Computed values

## KRuF5 (C2/m)
DFT-r2SCAN results
volume: 15.7 Å³ per atom

## CdXe2Br2 (P-3m1)
r2SCAN+D4 results
volume: 39.7 Å³ per atom

## Ta4Mn2Zn13 (P4mm)
DFT-r2SCAN results
volume: 15.0 Å³ per atom

## CaTiO3 (Fd-3m)
DFT-r2SCAN results
volume: 12.6 Å³ per atom
measured: CaTiO3 (Pnma): volume = 11.18 Å³/atom (diffraction)

## Ba2SrCl6 (Immm)
DFT-r2SCAN results
volume: 31.5 Å³ per atom

## Rb4Tl4CaO5 (C2/m)
r2SCAN+rVV10 results
volume: 23.4 Å³ per atom

## Li4PdBr2 (R-3m)
optB86b-vdW results
volume: 21.8 Å³ per atom

## Lu3O4I (P4/mmm)
DFT-r2SCAN results
volume: 17.0 Å³ per atom

## WAsOF7 (P1)
r2SCAN+D4 results
volume: 14.8 Å³ per atom

## Li6Ba10W5O28 (I-4)
DFT-HSE06 results
volume: 14.5 Å³ per atom

## AgBC4N4 (P-43m)
DFT-r2SCAN results
volume: 18.9 Å³ per atom

## SrHgGa (P6_3/mmc)
DFT-r2SCAN results
volume: 26.7 Å³ per atom

## LiVSiO5 (P2_1/m)
r2SCAN+U results
volume: 11.2 Å³ per atom

## LiMgAgSn (F-43m)
DFT-r2SCAN results
volume: 19.2 Å³ per atom

## AlSi4C4N (R3m)
r2SCANh results
volume: 10.3 Å³ per atom

## RbMn2P2H (C2/m)
DFT-r2SCAN results
volume: 19.4 Å³ per atom